| compound | space group | case | theory | remark | result | experimental value |
|---|---|---|---|---|---|---|
| BaMnSbBi | I4/mmm | - | DFT (r2SCAN) | - | largest spin moment on one atom 4.168 μB | - |
| ordered Ba0.5Sr0.5O | R-3m | P2/m ordering | rigid-ion Morse (force field) | - | energy relative to the R-3m order 0.000 meV/atom | - |
| BaSrHfTiO6 | Pmmm | +1.5% uniaxial strain along [001], other dimensions held | DFT (r2SCAN) | - | theoretical smallest direct gap 2.791 eV | - |
| Al2Ga2PSb3 | Amm2 | - | DFT-PBEsol | - | longest distance from P to its first shell of neighbours 2.487 Å | - |
| GaTe | - | sheet | DFT-PBE | - | ionization energy 5.3 eV | - |
| TaNbCN | P3m1 | [0001] axis strained by +2.4%, remaining dimensions unchanged | AM05 | - | theoretical band gap 0.0 eV | - |
| GaScBN3 | P3m1 | - | DFT (LDA) | doubtful | mean electron effective mass 1.63 m_e | - |
| LaCo4In4 | P63/mmc | - | DFT-PBE | - | formation energy 0.0 eV/atom | - |
| InPb2N | P63/mmc | constrained to the InSn2N lattice | DFT-PBE | - | mean distance to the nearest neighbour 2.685 Å; mean distance from the Pb site to its 3 nearest neighbours 2.469 Å | - |
| NbSi7C8 | P3m1 | - | DFT-PBE | - | density 3.652 g/cm³; mean distance to the nearest neighbour 1.911 Å; lattice constant a 3.119 Å; lattice constant c 20.81 Å; mean distance from the Nb site to its 4 nearest neighbours 2.077 Å | - |
| BaTi2O5 | C2 | - | DFT-PBE | - | formation energy -3.1 eV/atom | - |
| 2H-tungsten(IV) selenide | - | - | optB88-vdW | without LO-TO splitting | highest zone-center phonon frequency 290 cm-1 | highest zone-centre phonon = 310 cm⁻¹ (resonant Raman scattering) |
| Sr2BiTaO6 | Pmm2 | - | r2SCAN+rVV10 | - | theoretical band gap 2.0 eV | - |
| YSc2Al2N5 | Imm2 | - | PBEsol0 | - | theoretical smallest direct gap 2.651 eV | - |
| Co2AgAu | P-6m2 | +0.75% uniaxial strain along [1-100] | EAM (force field) | - | volume 14 Å³/atom | - |
| filled skutterudite LaFe4Sb12 | - | - | DFT-PBE | doubtful | density of states within about 0.4 eV of the Fermi level 0.369 states/eV per atom; spin polarisation near the Fermi level -43.52 % | - |
| La2VMoN4 | P-6m2 | (0001) in-plane biaxial strain of +3% | WC | - | theoretical band gap 0.0 eV | - |
| AgGaSeTe | P3m1 | -0.8% uniaxial strain along [0001] | PBE+D3 | - | density of states within about 0.2 eV of the Fermi level 0.358 states/eV per atom; mean Fermi velocity 6.332 10⁵ m/s | - |
| NaCuF2 | P4/mmm | - | optB88-vdW | - | volume 12 Å³/atom | - |
| β-diantimony tritelluride | - | under 1 GPa pressure | PBE+D3(BJ) | - | volume 30 Å³/atom | Sb2Te3 (R-3m) at ambient pressure: volume = 31.97 Å³/atom (302 K, diffraction) |
| Ti4CN3 | C2/m | +1.6% uniaxial strain along [100] | DFT (LDA) | - | density of states within about 0.2 eV of the Fermi level 0.359 states/eV per atom; energy relative to the unstrained cell 3.583 meV/atom; uniaxial stress, positive in tension 7.628 GPa | - |
| ScPbPI2 | P-6m2 | constrained to the YPbPI2 lattice | hybrid DFT (HSE06) | - | theoretical smallest direct gap 1.663 eV | - |
| BaCl2 (barium dichloride) | Pnma | ε_biax = -3.6% in the (001) plane, all other strains zero | DFT-PBEsol | without LO-TO splitting | highest zone-center phonon frequency 224 cm-1 | - |
| Ni3Au3Sn2 | Pm | - | PET-OMat-S (machine-learned potential) | - | shear modulus (Hill average) 23.25 GPa; Young's modulus (Hill average) 65.63 GPa; Poisson's ratio (Hill average) 0.411; longitudinal speed of sound in a polycrystal 3.463 km/s; transverse speed of sound in a polycrystal 1.343 km/s; elastic Debye temperature 179.2 K | - |
| TiVO3 | R-3 | - | RPBE | not the ground state | largest spin moment on one atom 1.283 μB | - |
| MoSeTe | P-6m2 | (0001) in-plane biaxial strain of -1% | DFT (LDA) | - | volume 21 Å³/atom | - |
| Ga3P2As | P3m1 | constrained to the In3P2As lattice | GFN1-xTB (tight binding) | - | shear modulus (Hill average) 25.98 GPa; Young's modulus (Hill average) 59.53 GPa; elastic constant C11 64.01 GPa; elastic constant C12 11.50 GPa; elastic constant C13 8.51 GPa; elastic constant C33 66.92 GPa | - |
| InC | Fm-3m | - | DFT-PBEsol | - | bulk modulus 144 GPa | - |
| La3Sn | Pm-3m | - | MACE-MPA-0 (machine-learned potential) | - | shear modulus (Hill average) 23.44 GPa; Young's modulus (Hill average) 58.54 GPa; elastic constant C11 57.34 GPa; elastic constant C12 29.52 GPa; elastic constant C44 33.26 GPa; Poisson's ratio (Hill average) 0.248 | - |
| MgCu3O4 | Cm | - | DFT-PBE | - | formation energy -1.0 eV/atom | - |
| GeSi4C | P3m1 | (0001) in-plane biaxial strain of -2% | vdW-DF-cx | - | density of states within about 0.2 eV of the Fermi level 0.173 states/eV per atom | - |
| NbS2 (niobium(IV) sulfide) | R3m | under 8 GPa pressure | PET-OMat-S (machine-learned potential) | doubtful: it includes the strain energy of another functional's geometry | enthalpy relative to the trigonal prismatic (2H) structure -11.10 meV/atom | - |